Computed values

We ran LDA on zirconium replacing tungsten (site 1 of 3) in Nb2W5C2N5 [P-6m2, hexagonal] (20% Zr doping) and found that its electronic DOS in a window of about ±0.4 eV centered on the Fermi energy is 0.296 states/eV per atom.

When hafnium platinum germanide (HfPtGe) [P-62m, hexagonal] is calculated with PBEsol (remark: doubtful: the cell is unstable against strain in DFT), the C11 is 101.3 GPa, the C12 is 314.1 GPa, the C13 is 150.1 GPa, the C33 is 262.3 GPa and the C44 is 95.14 GPa.

When a MgTl2SiTe4(100) slab [I-42m, tetragonal] (8.3 Å slab) is calculated with HISS, the calculated bandgap energy is 1.6 eV.

When niobium replacing molybdenum in α-MoB2 (12.5% Nb doping) is calculated with LDA, the electronic DOS in a window of about ±0.4 eV centered on the Fermi energy is 0.481 states/eV per atom.

When ruthenium selenide (RuSe2) [C2/m, monoclinic] is calculated with rVV10, the electronic DOS in a window of about ±0.4 eV centered on the Fermi energy is 0.462 states/eV per atom.

When a 2D form of ZrGeSSe3 [Cmc2_1, orthorhombic] (thickness 1 layer) is calculated with HSE06+D3, the calculated lowest direct band-gap energy E_dir is 1.785 eV.

We ran LDA on a neutral vacancy on the fluorine sublattice in YBiO2F2 [P-4m2, tetragonal] (simulation box of 24 atoms) (remark: doubtful: the moment doesn't fit the electron count, so bands are partly filled on this k-mesh) and found that its total spin magnetic moment of the cell is 0.550 μ_B and its highest spin moment of any atom is 0.057 μ_B.

When a LaZnPO(101) slab [P4/nmm, tetragonal] (10.9 Å slab) is calculated with HSE06, the calculated bandgap energy is 1.8 eV. In the lab, bulk LaZnPO (P4/nmm) shows a band gap of 1.5 eV (approximate).

When the (110) facet of Y4Au5In intermetallic [P4/mmm, tetragonal] (7.5 Å slab) is calculated with PBEsol, the calculated bandgap energy is 0.0 eV.

When a 2D form of TiSnSe2Te2 [P2/m, monoclinic] (thickness 1 layer) is calculated with r²SCAN+D3(BJ), the cleaving energy is 0.3 J/m2.

When the (010) facet of magnesium carbide (Mg2C3) [C2/m, monoclinic] (9.3 Å slab) is calculated with HSE03, the valence band maximum below the vacuum level is 4.5 eV.

We ran PBEsol on neutral molybdenum on the selenium site (next to 2 Mo and 1 W) in a sheet of tungsten molybdenum vanadium selenide (WMoVSe6) (simulation box of 27 atoms) (remark: doubtful) and found that its valence band maximum below the vacuum level is 4.8 eV.

When a neutral vacancy on the zinc sublattice (14-fold site) in TaCu2Zn3 intermetallic [P4/mmm, tetragonal] (24-atom host supercell, chemical potentials taken from the elemental phases) is calculated with HSE06 (remark: doubtful: it includes the strain energy of another functional's geometry), the formation enthalpy is 1.4 eV.

We ran SevenNet-0 (machine-learned potential) on Pt4S6TeSe [Cm, monoclinic] (remark: doubtful: it includes the strain energy of another functional's geometry) and found that its enthalpy of formation is -0.3 eV/atom.

We ran PET-OMAD-S+D3(BJ) (machine-learned potential) on CuP2BiSe6 [R-3, rhombohedral] and found that its V/N is 23 Å³ per atom. As measured, CuP2BiSe6 (P-31c) has a volume of 24.57 Å³/atom (293 K, diffraction).

When aluminum replacing tin in SnSb4Se7 [P2_1/m, monoclinic] (sublattice concentration 1/4) is calculated with rVV10, the ΔE_sub is 0.2 eV.